Si5CGe4 (I-4m2); RPBE; formation energy 0.25 eV per atom
TiWV2Ge8 (C222); GGA-PBE; formation energy -0.12 eV per atom
MgGeSi2O6 (R3), nanosheet, 1L; LDA; formation energy -2.59 eV per atom
Hg2SeTe (R3m); GGA-PBEsol; formation energy -0.16 eV per atom
beta-Nb2N; PET-OMAD-S (machine-learned potential); formation energy -1.07 eV per atom; vs measured: formation enthalpy -255.6 kJ/mol (298.15 K, combustion bomb calorimetry)
SrPbMgMoO6 (I-4); r2SCAN+rVV10; formation energy -2.50 eV per atom
V2N (I41/amd); GGA-PBE (remark: doubtful: it includes the strain energy of another functional's geometry); formation energy -0.85 eV per atom; vs measured: V2N (P-31m): formation enthalpy -264.5 kJ/mol (298 K)
Mo2S3Se (Pmn21); LDA (remark: doubtful: it includes the strain energy of another functional's geometry); formation energy -1.01 eV per atom
CsRbSnBr6 (F-43m); GGA-PBE; formation energy -1.34 eV per atom
GaAl4P5 (R3m); GGA-PBE; formation energy -0.59 eV per atom
WMoSi4 (P4/mmm); PET-OMAD-S (machine-learned potential); formation energy -0.52 eV per atom
ferroelectric LiNbO3 (R3c); LDA (remark: doubtful: it includes the strain energy of another functional's geometry); formation energy -2.91 eV per atom; vs measured: formation enthalpy -1342 kJ/mol (rhombohedral, powder, 298 K, oxide melt solution calorimetry with thermochemical cycle)
Sc2CuGeN4 (P-6m2); GGA-PBEsol; formation energy -0.61 eV per atom
SnPtS2Se2 (Pm), nanosheet, 1L; rev-vdW-DF2; formation energy -0.35 eV per atom
Nb2VSn (Ama2); AM05; formation energy -0.16 eV per atom
Ca6N2BiSb (Fm-3m); PET-OMAD-S+D3(BJ) (machine-learned potential); formation energy -1.28 eV per atom
Sc3GaO6 (R-3); PW91 (remark: doubtful: it includes the strain energy of another functional's geometry); formation energy -3.07 eV per atom
Ti3Al (P63/mmc); r²SCAN (remark: doubtful: it includes the strain energy of another functional's geometry); formation energy -0.30 eV per atom; vs measured: formation enthalpy -100 kJ/mol, or -0.26 eV/atom
Hg2STe (Pmn21); GGA-PBEsol; formation energy -0.13 eV per atom
SnGeSb4Se8 (C2/m), nanosheet, 1L; rVV10; formation energy -0.23 eV per atom
CdZnAl2Ga2O8 (C2/m); RPBE (remark: doubtful: it includes the strain energy of another functional's geometry); formation energy -1.77 eV per atom
Al2PAs (R3m); GGA-PBEsol; formation energy -0.50 eV per atom
Si4C2SnGe (Pm); MACE-MPA-0 (machine-learned potential); formation energy 0.33 eV per atom
Sc9B3In2Sn (P-3m1); r²SCAN; formation energy -0.57 eV per atom
Zr2TiNiSi4 (Pm); GGA-PBEsol; formation energy -0.71 eV per atom
Pb2Si2Ge3C (Fmm2); GGA-PBE (remark: doubtful: it includes the strain energy of another functional's geometry); formation energy 0.43 eV per atom
Ga10P8SbAs (Pm); MACE-MPA-0 (machine-learned potential); formation energy -0.37 eV per atom
Sr2SbVO6 (Pm); GGA-PBE; formation energy -2.31 eV per atom
Sc4AlInN6 (C2/m); MACE-MPA-0 (machine-learned potential); formation energy -1.41 eV per atom
Pt3PdSi2 (C222); LDA (remark: doubtful: it includes the strain energy of another functional's geometry); formation energy -0.69 eV per atom
PdPBr (P212121); GGA-PBE; formation energy -0.18 eV per atom
hexagonal LaCl3; r2SCAN+D3(BJ)-ATM; formation energy -2.86 eV per atom; vs measured: formation enthalpy -2.7761 eV/atom (298 K)